{"formula": "(10-10) La2Pd4InAl surface", "sg": "P-3m1, no. 164", "case": "7.8 Å thin film", "xc": "WC", "remark": "doubtful", "mean density of states in a window of roughly ±0.2 eV centred on EF [states/eV per atom]": 0.597}
{"formula": "(010) ZrCuGa surface", "sg": "Pnma, no. 62", "case": "4.1 Å thin film", "xc": "r2SCAN+rVV10", "mean density of states in a window of roughly ±0.2 eV centred on EF [states/eV per atom]": 0.815}
{"formula": "(11-20) Rb3OI surface", "sg": "P63/mmc, no. 194", "case": "11.6 Å thin film", "xc": "HSE06", "average distance from each atom to its closest neighbor [angstrom]": 2.884, "film thickness measured between the outermost atomic centers [angstrom]": 11.21, "smallest interatomic separation [angstrom]": 2.615}
{"formula": "Pt6Ga8Si", "sg": "R-3, no. 148", "case": "neutral Ga vacancy (V_Ga) (6-fold site), 30-atom host supercell, chemical potentials taken from the elemental phases", "xc": "HSE06", "remark": "doubtful: it includes the strain energy of another functional's geometry", "E_f [eV]": 0.9}
{"formula": "Ga2PAs", "sg": "Pmc21, no. 26", "case": "Al atom occupying a Ga lattice site (Al_Ga) (site 4 of 4), 6.25% Al doping", "xc": "optB86b-vdW", "calculated widest gap in the density of states around EF [eV]": 0.997, "calculated HOMO-LUMO energy gap ΔEHL [eV]": 0.997, "observed": "undoped Ga2PAs (alloy, F-43m): band gap 2.0 eV (300 K)"}
{"formula": "Sc4Ti4SiGe3", "sg": "I4mm, no. 107", "xc": "WC", "mean density of states in a window of roughly ±0.4 eV centred on EF [states/eV per atom]": 0.904}
{"formula": "Rb3K3Cd6As4P2", "sg": "C2/m, no. 12", "xc": "PET-OMat-S (machine-learned potential)", "Voigt–Reuss–Hill shear modulus [GPa]": 16.49, "E_Hill [GPa]": 40.67, "max. Γ phonon freq. (computed cell) [cm⁻¹]": 277.9, "excess enthalpy over a mechanical mixture of P-3m1 RbKCd2P2 and P-3m1 RbKCd2As2 [meV per atom]": 0.801, "Poisson's ratio (Voigt–Reuss–Hill average)": 0.233, "longitudinal acoustic velocity (polycrystalline average) [km s⁻¹]": 3.405}
{"formula": "V2PdAgS4", "sg": "P-3m1, no. 164", "case": "neutral antisite Pd on the S sublattice (Pd_S) (next to 1 Ag and 3 V), 32-atom host supercell, chemical potentials taken from the elemental phases", "xc": "HSE06", "remark": "doubtful: it includes the strain energy of another functional's geometry", "E_f [eV]": 3.1}
{"formula": "MgTaNi2", "sg": "P4/mmm", "xc": "PBEsol", "mean density of states in a window of roughly ±0.2 eV centred on EF [states/eV per atom]": 0.575, "average vF [10⁵ m/s]": 3.843, "Voigt–Reuss–Hill shear modulus [GPa]": 53.76, "E_Hill [GPa]": 139.6, "elastic tensor component C11 [GPa]": 181.7, "elastic tensor component C12 [GPa]": 112.1}
{"formula": "InSiS3", "sg": "P-31m", "case": "sheet, 3 layers", "xc": "rev-vdW-DF2", "electron affinity χ [eV]": 5.0}
{"formula": "BaMnGa2Ge", "sg": "P2/m", "xc": "r2SCAN+rVV10", "mean density of states in a window of roughly ±0.4 eV centred on EF [states/eV per atom]": 0.362}
{"formula": "rhombohedral barium titanate", "case": "Gd atom occupying a Ti lattice site (Gd_Ti), 1-in-7 replacement", "xc": "PBEsol+SOC", "total spin moment per cell [Bohr magnetons]": 5.959, "maximum local spin moment [Bohr magnetons]": 6.673, "highest atom-resolved orbital moment mL in absolute value [Bohr magnetons]": 0.013}
{"formula": "(010) Au2GaSn2 surface", "sg": "Cmc21, no. 36", "case": "13.0 Å thin film", "xc": "PBEsol", "mean density of states in a window of roughly ±0.2 eV centred on EF [states/eV per atom]": 0.303}
{"formula": "AgCu3Al6", "sg": "P3m1, no. 156", "case": "Pd atom occupying a Cu lattice site (Pd_Cu) (site 1 of 3), 1-in-12 replacement", "xc": "HSE06", "mean density of states in a window of roughly ±0.4 eV centred on EF [states/eV per atom]": 0.229}
{"formula": "NpSeO5", "sg": "P21/m, no. 11", "case": "sheet, 2L", "xc": "r2SCAN+D3(BJ)", "maximum local spin moment [Bohr magnetons]": 0.769}
{"formula": "ScPtPdIn", "sg": "F-43m, no. 216", "xc": "MACE-MPA-0 (machine-learned potential)", "bulk modulus B0 [GPa]": 120}